HSE06 hybrid DFT run on Mn3Fe(PO4)4 in Pm finished: computed band gap = 2.76 eV
r2SCAN+U run on Tl3MoF6 in R-3m finished: computed band gap = 1.93 eV
r2SCAN meta-GGA run on MnCoNiAl in F-43m finished: computed band gap = 0.00 eV
GW (G0W0 from r2SCAN) run on Ca3Ga2P4 in C2/c finished: computed band gap = 2.01 eV
HSE06 hybrid DFT run on BaIrInGe in P4/nmm finished: computed band gap = 0.00 eV
HSE06 hybrid DFT run on Rb2NaMgCl5 in Cmc21 finished: computed band gap = 5.88 eV
HSE06 hybrid DFT run on NaPbCd2Cl8 in P2/m finished: computed band gap = 0.17 eV
r2SCAN+rVV10 run on Rb5AuH4 in C2/m finished: computed band gap = 2.66 eV
r2SCAN+rVV10 run on Ba3GaBi3 in Cmce finished: computed band gap = 0.21 eV
GW (G0W0 from r2SCAN) run on MgTi2O2(PO4)2 in P21/c finished: computed band gap = 6.02 eV [measured: band gap = 3.37 eV (powder, diffuse reflectance)]
HSE06 hybrid DFT run on Cu6FeO8 in Fm-3m finished: computed band gap = 0.75 eV
r2SCAN meta-GGA run on YSeF in R-3m finished: computed band gap = 2.12 eV